DFT results

compound & symmetry & case & theory & remark & result & measured \\
\hline
Y2IrPdC & P4/mmm & - & DFT (PBEsol) & - & K0 134 GPa & - \\
aluminum oxide Al2O3 & C2/m, #12 & - & r2SCAN+D3(BJ) & - & ε∞ (isotropic average) 3.040; n_avg (long-wavelength limit, mean over directions) 1.744 & Al2O3 (R-3c): electronic permittivity 3.1 (single crystal, 300 K); Al2O3 (phase not stated): refractive index 1.76 (mean index) \\
Pd2AgZn & Fm-3m & at 4 GPa & hybrid DFT (HSE06) & - & calculated VBM–CBM gap 0.00 eV & - \\
cobalt nickel germanide CoNiGe4 & R-3m, #166 & under an applied pressure of 5 GPa & MACE-MPA-0 (machine-learned potential) & - & mean atomic volume 15.0 A^3/atom & - \\
strontium calcium hafnium nitride SrCaHf2N4 & P4mm, #99 & ε_biax = +1.6% in the (001) plane & DFT (PBEsol) & - & lowest Γ-point phonon frequency excluding acoustic modes (imaginary reported as negative) -90.40 1/cm; ε∞ (isotropic average) 6.886; n_avg (long-wavelength limit, mean over directions) 2.624 & - \\
Ge5Si & I-4m2 & - & hybrid DFT (HSE06) & - & calculated lowest direct band-gap energy E_dir 1.110 eV & - \\
MoN & P63/mmc & -2.4% biaxial strain in the (10-10) plane & rMS-RPBEl & - & mean atomic volume 9.7 A^3/atom & unstrained MoN (P63mc): volume 10.01 Å³/atom (diffraction) \\
cesium silver palladium oxide CsAgPdO2 & C2/m, #12 & - & hybrid DFT (HSE06) & - & calculated lowest direct band-gap energy E_dir 1.519 eV & - \\
nickel antimonide Ni3Sb & P63/mmc, #194 & - & DFT (r2SCAN) & - & mean atomic volume 12.6 A^3/atom & Ni3Sb (Pmmn): volume 13.02 Å³/atom (diffraction) \\
Pd2Cu intermetallic & I4/mmm, #139 & at the lattice parameters of Au2Cu & DFT (r2SCAN) & without LO-TO splitting & highest optical phonon frequency at Γ 164 1/cm & - \\
Ca2CuO2F2 & I4/mmm, #139 & - & hybrid DFT (HSE06) & - & mean atomic volume 12.8 A^3/atom & - \\
BrF5 & Cmc21 & at 4.5 GPa & HSE06+D3(BJ) & without LO-TO splitting & highest optical phonon frequency at Γ 738 1/cm & - \\
W4S2TeSe5 & Cm & - & r2SCAN+rVV10 & - & hole effective mass (harmonic mean over directions) 0.860 m0; largest normal-mode wavenumber at the simulation cell's Brillouin-zone center 414.3 1/cm; mixing energy relative to W2STe3 and W2SSe3 in the P3m1 structure 8.024 meV atom⁻¹ & - \\
sodium iridium sulfide NaIrS2 & P-3m1, #164 & - & PET-OMAD-S (machine-learned potential) & - & lowest Γ-point phonon frequency excluding acoustic modes (imaginary reported as negative) 115.2 1/cm & - \\
ScAt3 & Cmcm & - & PET-MAD-S 1.6+D3(BJ) (machine-learned potential) & doubtful: it relaxed to a cell whose proportions differ from the given one's by over 8% & lowest Γ-point phonon frequency excluding acoustic modes (imaginary reported as negative) 18.69 1/cm & - \\
Y2CuZnSb2O2 & P-4m2 & - & DFT (PBEsol) & - & mean atomic volume 18.5 A^3/atom & - \\